Computed values

crystal & space group & case & method & volume per atom [Å³ per atom] & experiment \\
\hline
CdHgS2 & P3m1 & - & rSCAN & 25.7 & - \\
SnSiO4 & F-43m & - & PBEsol & 22.4 & - \\
Nb3TiN4 & P-6m2 & - & PBE & 10.7 & - \\
Sr2ZrSnO6 & P4mm & - & PBEsol & 13.8 & - \\
dicobalt germanide & Pnma & - & PBEsol & 11.1 & - \\
Ni2PdIn3 & Cmmm & at 6 GPa & r2SCAN & 17.4 & - \\
LaRu3Si2 & P6/mmm & at 12 GPa & CHGNet 0.3.0 (machine-learned potential) & 15.9 & LaRu3Si2 (P63/m) at ambient pressure: volume = 16.55 Å³/atom (diffraction) \\
wurtzite gallium monophosphide & P6_3mc & - & SevenNet-l3i5 (machine-learned potential) & 20.9 & GaP (F-43m): volume = 20.24 Å³/atom (diffraction) \\
CaHgIn10 & P6/mmm & - & PET-OMAD-S (machine-learned potential) & 28.0 & - \\
TaGa3 & I4/mmm & at 9 GPa & r2SCAN & 14.8 & TaGa3 (I4/mmm) at ambient pressure: volume = 16.05 Å³/atom (diffraction) \\
Sr2TiMoO6 & I4/m & - & PBE & 12.5 & - \\
SrRu2PbO6 & P4/mmm & at 2 GPa & PBE & 12.3 & - \\
Si3GeSn2 & Imm2 & under biaxial strain of +1.5% in the (001) plane & PET-OMAD-S (machine-learned potential) & 25.2 & - \\
MnNi4Co5 & P3m1 & uniaxial strain ε = +3% along [1-100] & MEAM (force field) & 11.3 & - \\
SrCaTi2O6 & Cmcm & under biaxial strain of +2% in the (001) plane & PBEsol & 11.9 & - \\
Nb2AsP & Cm & +0.8% uniaxial strain along [100] & PBE & 16.9 & - \\